[DFT (PBE)] trigonal ordered Cd0.5Mg0.5S in P3m1: ρ = 3.391 g/cm³, mean nearest-neighbor separation = 2.495 Å, unit-cell edge length a = 4.124 Å, c-axis lattice parameter = 6.677 Å, mean S-site bond distance (CN = 4) = 2.520 Å
[DFT (PBE)] monoclinic Cd2CuGeO4 in Cm: ρ = 6.005 g/cm³, mean nearest-neighbor separation = 2.004 Å, unit-cell edge length a = 6.280 Å, length of lattice vector b = 3.520 Å, c-axis lattice parameter = 10.84 Å, conventional unit cell angle β = 101.3 degrees
[r2SCAN meta-GGA] GeSi9 in I-4: ρ = 2.656 g/cm³, mean nearest-neighbor separation = 2.359 Å, unit-cell edge length a = 8.633 Å, c-axis lattice parameter = 5.460 Å, mean Ge-site bond distance (CN = 4) = 2.399 Å
[PBE+D3(BJ)] orthorhombic Re3SnS4Se4 in Pmm2: ρ = 7.859 g/cm³, mean nearest-neighbor separation = 2.449 Å, unit-cell edge length a = 3.159 Å, length of lattice vector b = 12.11 Å, c-axis lattice parameter = 6.195 Å, mean Re-site bond distance (CN = 6) = 2.460 Å
[DFT (PBE)] cubic BaSnSO6 in F-43m: ρ = 5.584 g/cm³, mean nearest-neighbor separation = 1.881 Å, unit-cell edge length a = 7.702 Å, mean Sn-site bond distance (CN = 6) = 2.126 Å
[DFT (PBE)] trigonal ordered SrZr0.5Hf0.5S3 in P-3m1: ρ = 4.231 g/cm³, mean nearest-neighbor separation = 2.674 Å, unit-cell edge length a = 6.796 Å, c-axis lattice parameter = 6.254 Å, mean Hf-site bond distance (CN = 6) = 2.534 Å
[r2SCAN meta-GGA] RbSbF6 in R-3: ρ = 4.136 g/cm³, mean nearest-neighbor separation = 2.028 Å, unit-cell edge length a = 7.616 Å, c-axis lattice parameter = 7.703 Å, mean Sb-site bond distance (CN = 6) = 1.896 Å [lab value: a = 7.67 Å (single crystal, single-crystal X-ray diffraction)]
[DFT (PBEsol)] orthorhombic BaSnGe2O7 in Imma: ρ = 6.582 g/cm³, mean nearest-neighbor separation = 1.977 Å, unit-cell edge length a = 6.713 Å, length of lattice vector b = 7.253 Å, c-axis lattice parameter = 10.64 Å, mean Sn-site bond distance (CN = 2) = 1.966 Å